Calculated properties

CuScY [P31m, No. 157] by DFT (LDA) -> DOS within ~0.4 eV of EF 0.905 states/eV per atom
HfAuIn [Cmcm], (001) surface, 6.8 Å film by hybrid DFT (HSE06) -> calculated energy gap 0.0 eV
MgIn7 [Fm-3m], neutral In vacancy (next to 10 In and 2 Mg), 32-atom cell by DFT-PBEsol (remark: doubtful) -> DOS within ~0.4 eV of EF 0.496 states/eV per atom
MnSiSr [P4/nmm, No. 129], (100) surface, thickness t = 3.9 Å by hybrid DFT (HSE06) (remark: doubtful) -> work function 3.4 eV
Au2BaMg [R-3m, No. 166], (11-20) surface, thickness t = 14.1 Å by hybrid DFT (HSE06) -> work function 3.1 eV
WV2O5N [Cm], middle pair by OFR2 (remark: doubtful: it includes the strain energy of another functional's geometry) -> pair binding energy (negative = bound) 0.098 eV
CoO4V [Cmcm, No. 63] by DFT-PBEsol -> volume per atom 11 Å3/atom
Ge2O8TiZr [Cmm2, No. 35], (010) surface, thickness t = 9.8 Å by PET-OMAD-S+D3(BJ) (machine-learned potential) -> γ_surf 1.3 J m⁻²
ordered Cs0.4Li0.6I [C2/m, No. 12], Te(I) (3-fold site), 20% Te doping by EV93 -> net spin magnetization integrated over the cell 0.997 μ_B, highest spin moment of any atom 0.442 μ_B
CoNa4O4 [P-1, No. 2], Cl(O) (site 4 of 4), 1/16 substitution by RS-DDH (remark: not the ground state) -> calculated maximum gap around the Fermi energy 4.025 eV, calculated E_gap (HOMO-LUMO) 4.025 eV, net spin magnetization integrated over the cell 19 μ_B, highest spin moment of any atom 3.203 μ_B
CrN5Ti2Zr2 [I4/mmm, No. 139], (110) surface, thickness t = 8.7 Å by rMS-RPBEl -> DOS within ~0.2 eV of EF 0.352 states/eV per atom, spin polarization ratio near the Fermi energy -11.22 %, highest spin moment of any atom 3.424 μ_B
rhombohedral Al4C3 [R-3m] by DD-PBE0 -> calculated maximum gap around the Fermi energy 2.079 eV, calculated E_gap (HOMO-LUMO) 2.079 eV [experimental value: band gap 2.3 eV (single crystal, optical absorption)]